rhombohedral TaTiSi$_{2}$ [#166]; GGA-PBE; bulk modulus 135 GPa
trigonal ScLaO$_{3}$ [#156]; PW91; formation energy -3.44 eV per atom
monoclinic ZnCdMgO$_{3}$ [#8], biaxial ε$_{∥}$ = -1.5%, (001) plane; GGA-PBE; volume 13.5 Å³ per atom
monoclinic TaZrHfN$_{3}$ [#11]; PET-OMat-S (machine-learned potential); shear modulus (Hill average) 111.5 GPa; Young's modulus (Hill average) 293.6 GPa; Poisson's ratio (Hill average) 0.317; longitudinal speed of sound in a polycrystal 5.920 km/s; transverse speed of sound in a polycrystal 3.066 km/s; elastic Debye temperature 452.7 K
tetragonal MgNaSb [#129]; HSE; calculated smallest direct gap 1.746 eV
orthorhombic Ga$_{2}$In$_{2}$SeTe$_{3}$ [#42], biaxial ε$_{∥}$ = -3%, (100) plane; MACE-MPA-0 (machine-learned potential); energy relative to the unstrained cell 6.289 meV/atom; mean in-plane stress, positive in tension -1.195 GPa
monoclinic ordered Sn$_{0.5}$Si$_{0.5}$O$_{2}$ [#5], [001] axis strained uniaxially by +3%; HSE06@PBE; calculated smallest direct gap 4.811 eV
monoclinic AgIrRu$_{2}$ [#12]; SevenNet-l3i5 (machine-learned potential); formation energy 0.37 eV per atom
rhombohedral Cr$_{11}$NaO$_{17}$ [#160]; r²SCAN; largest spin moment on one atom 3.500 μB
cubic HfSiO$_{4}$ [#216], uniaxial ε_[111] = -3.6%, ε$_{⊥}$ = 0; GW (G0W0 from PBE); calculated band gap 7.13 eV [experiment: unstrained HfSiO4 (amorphous): band gap = 6.0 eV]
rhombohedral AlScO$_{3}$ [#155], R3 ordered phase, 43% dissimilar pairs; GGA-PBEsol; density 3.965 g/cm³; mean distance to the nearest neighbour 1.956 Å [experiment: AlScO3 (perovskite, Pnma): density = 4.28 g/cm³]
tetragonal AgCsO [#139]; r²SCAN; density 5.220 g/cm³; mean distance to the nearest neighbour 2.365 Å; lattice constant a 10.26 Å; lattice constant c 6.203 Å; mean distance from the Cs site to its 4 nearest neighbours 3.050 Å [experiment: a = 10.243, c = 6.168 Å; AgCsO (KAgO type, I-4): density = 5.26 g/cm³ (X-ray density)]